First-principles data

Ba2FeO6Sn (space group Fm-3m) by GGA-PBEsol → magnetic moment per atom 0.4 μB per atom
AlCr4N3 (space group P6_3/mmc), constrained to the Ti4AlN3 lattice by GGA-PBEsol → magnetic moment per atom 1.0 μB per atom
BiFePbSr (space group I4/mmm) by r²SCAN → magnetic moment per atom 0.0 μB per atom
Co2CuAl (space group P3m1) by PW91 → magnetic moment per atom 0.8 μB per atom
FeMn3Zn4 (space group P4/mmm), +3% isotropic strain within the (001) plane by LAK → magnetic moment per atom 1.6 μB per atom
tavorite FFeO4S (space group C2/c) by r²SCAN → magnetic moment per atom 0.0 μB per atom
CrHf5N6 (space group P4/mmm) by GGA-PBEsol → magnetic moment per atom 0.2 μB per atom
Ag3Co4CsF12 (space group Amm2) by PBE+U → magnetic moment per atom 0.0 μB per atom
NiCr2O4 (nickel(II) chromite) (space group Fd-3m), +4.5% isotropic strain within the (001) plane by optB88-vdW → magnetic moment per atom 0.6 μB per atom [experiment: unstrained NiCr2O4 (spinel, Fd-3m): saturation moment per atom = 0.043 μB]
Co8IrRh (space group P3m1), -1.5% isotropic strain within the (0001) plane by GGA-PBE → magnetic moment per atom 1.4 μB per atom
MoReTe4 (space group P-6m2), at 1.5 GPa by rVV10 → magnetic moment per atom 0.1 μB per atom
CuFeO4Pt2 (space group C2/m), +3% isotropic strain within the (010) plane by GGA-PBE → magnetic moment per atom 0.2 μB per atom
GdRu2 (space group Fd-3m), -1.2% isotropic strain within the (001) plane by WC → magnetic moment per atom 2.2 μB per atom [experiment: unstrained GdRu2 (phase not stated): saturation moment per atom = 2.12 μB]
FeMnNi6 (space group P4/mmm), -2% isotropic strain within the (001) plane by GGA-PBEsol → magnetic moment per atom 1.2 μB per atom
MnCoSb2As2 (space group Pm), at 4 GPa by DFT-LDA → magnetic moment per atom 0.1 μB per atom
rutile NiF2 (space group P42/mnm), -0.8% uniaxial strain along [110] by GGA-PBEsol → magnetic moment per atom 0.0 μB per atom
AgPtCrF6 (space group P31c) by PBE+U → magnetic moment per atom 0.0 μB per atom
CsRe2O6 (space group Fd-3m) by GGA-PBEsol → magnetic moment per atom 0.2 μB per atom
MoNbTi2O8 (space group C2/m) by GGA-PBE → magnetic moment per atom 0.2 μB per atom
Co3Fe4Ni (space group Pmm2), +2% biaxial strain parallel to (010), zero out-of-plane strain by GGA-PBEsol → magnetic moment per atom 1.9 μB per atom
Mn2Co2N (space group P4/mmm), +2% biaxial strain in the (110) plane by r²SCAN → magnetic moment per atom 1.9 μB per atom
Al3Co2Sn (space group Fd-3m) by GGA-PBE → magnetic moment per atom 0.0 μB per atom
SbTeV2 (space group P-6m2), constrained to the Cr2SbTe lattice by HSE → magnetic moment per atom 1.2 μB per atom
LaMnSi2 (space group Cmcm), -2% biaxial strain in the (010) plane by GGA-PBE → magnetic moment per atom 0.5 μB per atom [experiment: LaMnSi2 (Cmcm): net moment = 0.45 μB/atom (extrapolated to infinite field, at 4.2 K, by magnetic measurements, on a polycrystal)]
HfS4V, atomically thin sheet, uniaxially strained in-plane by -1.6%, normal to a shortest lattice vector by GGA-PBE → magnetic moment per atom 0.2 μB per atom
Co4InO7Sr (space group Cmc2_1) by r²SCAN → magnetic moment per atom 0.1 μB per atom
O6RuSr2Zr (space group I4/m), +1.5% strain applied along the [100] axis by GGA-PBEsol → magnetic moment per atom 0.2 μB per atom
PbMnCO4 (space group Pnma) by r²SCAN → magnetic moment per atom 0.0 μB per atom
Co3CuTe4 (space group P2/m) by DFT-LDA → magnetic moment per atom 0.0 μB per atom
MnSeTeZn (space group R-3m), magnetic moments reversed on every other (10-10) plane by GGA-PBEsol → magnetic moment per atom 0.0 μB per atom
InMnO4Zn (space group Imma) by r²SCAN → magnetic moment per atom 0.0 μB per atom
Cs2LiCoF6 (space group R-3m) by GGA-PBEsol → magnetic moment per atom 0.4 μB per atom